Computed values

With mBEEF, we obtain for NaCa2SbO [P4/mmm] a volume of 21.7 Å^3/atom.
Calculations on WIr [No. 65] with PET-MAD-S 1.6 (machine-learned potential) yield a volume of 15.1 Å^3/atom. Experimentally, WIr (Pmma) has a volume of 14.78 Å³/atom (diffraction).
Calculations on Rb3K3TeS2Se3 [No. 146] with DFT (PBEsol) yield a volume of 35.6 Å^3/atom.
With SevenNet-0 (machine-learned potential), we obtain for SrAu2In [No. 166] a volume of 26.2 Å^3/atom.
Calculations on Zr2Sb [P4/nmm] with r²SCAN+D3(BJ)+SOC yield a volume of 22.3 Å^3/atom.
With MS0, we obtain for Y3LiNiCuAl3 [No. 174] a volume of 19.5 Å^3/atom.
Calculations on ZrSiTe [P4/nmm] with rVV10 yield a volume of 23.2 Å^3/atom. In the lab, it shows a volume of 21.66 Å³/atom (295 K, diffraction).
Calculations on VAuGa2 [No. 123] with HSE06 hybrid DFT yield a volume of 15.2 Å^3/atom.
With HSE06 hybrid DFT, we obtain for BaAuO4 [No. 2] a volume of 16.2 Å^3/atom.
Calculations on CoIn2 [No. 123] with PET-OMat-S (machine-learned potential) yield a volume of 19.8 Å^3/atom. Experimentally, CoIn2 (Fddd) has a volume of 18.46 Å³/atom (diffraction).
Calculations on Hf3ZrMo6Cr2 [No. 160] with DFT (PBEsol) yield a volume of 16.8 Å^3/atom.
With r2SCAN meta-GGA, we obtain for In4Co4BiSb3 [No. 215] (-1% [110] uniaxial strain) a volume of 19.7 Å^3/atom.
Calculations on Sc2GeSe [R-3m] with PET-MAD-S 1.6 (machine-learned potential) yield a volume of 20.9 Å^3/atom.
Calculations on NbRuRhCu [Pmmm] with MACE-MPA-0 (machine-learned potential) yield a volume of 14.3 Å^3/atom.
Calculations on ZnZrO3 [No. 62] with r2SCAN meta-GGA yield a volume of 11.5 Å^3/atom.
With r2SCAN meta-GGA, we obtain for TaN [No. 109] (+2.4% equibiaxial strain in (001)) a volume of 11.2 Å^3/atom. In experiments on unstrained TaN (P6/mmm), the volume is 11.28 Å³/atom (diffraction).
Calculations on LuGa2AlO6 [R-3] with r2SCAN meta-GGA yield a volume of 10.7 Å^3/atom.
Calculations on InGa3P3As [No. 156] with SCAN+rVV10 yield a volume of 22.0 Å^3/atom.
With GFN1-xTB (tight binding), we obtain for B3N2P [No. 119] (-1.5% equibiaxial strain in (110)) a volume of 7.6 Å^3/atom.
With MACE-MPA-0 (machine-learned potential), we obtain for Ta2TiW3 [No. 65] a volume of 16.7 Å^3/atom.
Calculations on B6O [No. 166] with r2SCAN meta-GGA yield a volume of 7.3 Å^3/atom. In experiments on it, the volume is 7.37 Å³/atom (diffraction).
With r2SCAN meta-GGA, we obtain for MgHfIrAl [No. 216] a volume of 16.2 Å^3/atom.
With PET-MAD-S 1.6 (machine-learned potential), we obtain for MoW2N3 [No. 8] a volume of 10.1 Å^3/atom.
Calculations on BaPbNb2N2O4 [I4mm] with MACE-MPA-0 (machine-learned potential) (remark: doubtful: it relaxed to a cell whose proportions differ from the given one's by over 8%) yield a volume of 14.8 Å^3/atom.